r²SCAN+rVV10 gives Li2B2Se5 (C2/c) an average volume per atom of 18.3 Å³/atom. When Li2B2Se5 (C2/c) is measured, the volume is 18.25 Å³/atom (diffraction).

r²SCAN+rVV10 gives NaCl-type potassium iodide a shear modulus of 7 GPa and an elastic modulus of 18 GPa. As measured, it has a shear modulus of 5.96 GPa and a Young's modulus of 14 GPa.

r2SCAN predicts that a (10-11) slab of Sn3Co2Se3 (R-3) (spin-paired calculation) has a WF of 4.54 eV.

r2SCAN gives K4Al3Si3O12Cl (P-43n) a compression modulus of 80 GPa.

r²SCAN+U+rVV10 predicts that tetragonal spinel copper chromite (remark: the magnetic order is undecided) has a magnetic moment of 0.71 μB/atom. In experiments on it, the saturation moment per atom is 0.071 μB (tetragonally distorted normal spinel, approximate value).

r2SCAN gives CrRa3S5 (P63/mcm) a formation enthalpy of -1.76 eV/atom.

r2SCAN predicts that VCaNaO4 (Cmcm) has a shear modulus of 38 GPa and an elastic modulus of 98 GPa.

the RPA on the bulk modulus (on r²SCAN's orbitals) predicts that Al2BaC2 (P-3m1) has a B_RPA of 108 GPa.

HSE06 gives Be2SiC2 (P-4m2) a theoretical direct gap E_g^dir of 1.79 eV.

AFQMC on cohesion (against r²SCAN) predicts that antiperovskite Ca3BiN (Pm-3m) has a cohesive energy correction ΔE_coh from AFQMC of -0.19 eV/atom.

r2SCAN predicts that hexagonal barium aluminate (P63) has a formation enthalpy of -3.33 eV/atom. As measured, BaAl2O4 (hexagonal, P63) has a formation enthalpy of -2324.2 kJ/mol, or -3.4412 eV/atom (298 K).

G0W0 with spin-orbit coupling predicts that SnGa2SiS6 (Fdd2) has a theoretical band-gap energy of 2.85 eV.

rev-vdW-DF2 predicts that orthorhombic silicon disulfide has an average volume per atom of 24.2 Å³/atom. In the lab, it shows a volume of 24.96 Å³/atom (diffraction).

r2SCAN predicts that the (11-1) surface of YIn3N4 (Cm) has a specific surface energy of 1.34 J m-2.

r2SCAN predicts that a (100) slab of NbHfO4 (I41md) has a specific surface energy of 0.94 J m-2.

HSE06 gives SnPbCa2Te4 (P4/mmm) a magnetic moment of 0.00 μB/atom.